First-principles data

## GeSi₃TiV in C2
PBE results
remark: doubtful: it includes the strain energy of another functional's geometry
formation energy per atom: -0.41 eV per atom

## BaMn₂P₂ in I4/mmm
PBEsol results
formation energy per atom: -0.82 eV per atom

## B₂MgS₆Sr₂ in C2/m
PBE results
remark: doubtful: it includes the strain energy of another functional's geometry
formation energy per atom: -1.30 eV per atom

## N₃Ti₂Zr in Immm
rev-vdW-DF2 results
formation energy per atom: -1.94 eV per atom

## AsB₆N₃P₂ in P31m
PBE results
formation energy per atom: -0.11 eV per atom

## orpiment (As₂S₃), sheet, number of layers: 1
r2SCAN+D3(BJ) results
formation energy per atom: -0.14 eV per atom

## chalcopyrite CuGaSe2 in I-42d
PBE results
remark: doubtful: it includes the strain energy of another functional's geometry
formation energy per atom: -0.44 eV per atom
measured: formation enthalpy -316.6 kJ/mol

## ordered Sc₀.₅In₀.₅N in C2/m
LDA results
remark: doubtful: it includes the strain energy of another functional's geometry
formation energy per atom: -1.16 eV per atom

## In5As3Sb2 in R3m
PBE+D3(BJ) results
remark: doubtful: it includes the strain energy of another functional's geometry
formation energy per atom: -0.10 eV per atom

## O₃SiZn in C2/m
PBEsol results
formation energy per atom: -2.16 eV per atom
measured: O3SiZn (phase not stated): formation enthalpy -1262 kJ/mol

## Bi₂Sb₄Te₉ in Cm, sheet, number of layers: 1
r2SCAN+D3(BJ) results
formation energy per atom: -0.11 eV per atom

## Fe2SnSi in P-6m2
LDA results
remark: doubtful: it includes the strain energy of another functional's geometry
formation energy per atom: -0.12 eV per atom

## Na₃S₄Se₂Y₃ in P1̄
r2SCAN results
formation energy per atom: -2.11 eV per atom

## AlAsGa₂P₂ in P3m1
PBEsol results
formation energy per atom: -0.41 eV per atom

## Au₃Pd in I4/mmm
PET-OMAD-S (machine-learned potential) results
formation energy per atom: -0.08 eV per atom
measured: Au3Pd (alloy, Fm-3m): formation enthalpy -32 kJ/mol, or -0.082 eV/atom (298 K, direct reaction calorimetry)

## Sr2ZnTeO6 in Fm-3m
revTPSS results
formation energy per atom: -2.06 eV per atom

## Mo₃ReS₅Se₂Te in Pm
rev-vdW-DF2 results
formation energy per atom: -0.67 eV per atom

## Nb3As3I2Br in Cm
PBE results
formation energy per atom: -0.29 eV per atom

## MgO₆Zn₅ in P3̄m1
MACE-MPA-0 (machine-learned potential) results
formation energy per atom: -1.67 eV per atom

## BrOTi in Pmmn, sheet, number of layers: 1
SevenNet-l3i5 (machine-learned potential) results
remark: doubtful: it includes the strain energy of another functional's geometry
formation energy per atom: -2.19 eV per atom

## PtS₃Se₃Sn₂ in Cm, sheet, number of layers: 1
optB88-vdW results
remark: doubtful: it includes the strain energy of another functional's geometry
formation energy per atom: -0.36 eV per atom

## Cd₂HgMg₂Se₅ in C2
vdW-DF-cx results
remark: doubtful: it includes the strain energy of another functional's geometry
formation energy per atom: -0.79 eV per atom

## AgAl₂CuS₄ in I4̄
rSCAN results
remark: doubtful: it includes the strain energy of another functional's geometry
formation energy per atom: -0.95 eV per atom

## As₂Ga₃InSb₂ in R3m
PET-OMat-S (machine-learned potential) results
formation energy per atom: -0.19 eV per atom

## Fe4AsP in P4mm
rev-vdW-DF2 results
remark: not the ground state; doubtful: it includes the strain energy of another functional's geometry
formation energy per atom: -0.24 eV per atom

## MoSeTe in P2₁/m
PET-MAD-S 1.6 (machine-learned potential) results
remark: doubtful: it includes the strain energy of another functional's geometry
formation energy per atom: -0.50 eV per atom

## HgSeTeZn in P3m1
SevenNet-l3i5 (machine-learned potential) results
formation energy per atom: -0.36 eV per atom

## NbWS4 in Pmmn
PBE results
remark: doubtful: it includes the strain energy of another functional's geometry
formation energy per atom: -0.95 eV per atom

## Ge₂O₈SiSn in P1
RPBE+D3 results
remark: doubtful: it includes the strain energy of another functional's geometry
formation energy per atom: -1.70 eV per atom

## GeO₄Ti in P4̄2₁m
MACE-MPA-0 (machine-learned potential) results
formation energy per atom: -2.45 eV per atom

## HfNb₂O₈Zr in I4̄2m
r2SCAN results
remark: doubtful: it includes the strain energy of another functional's geometry
formation energy per atom: -3.20 eV per atom

## GeSi3C3Sn in Pm
AM05 results
remark: doubtful: it includes the strain energy of another functional's geometry
formation energy per atom: 0.26 eV per atom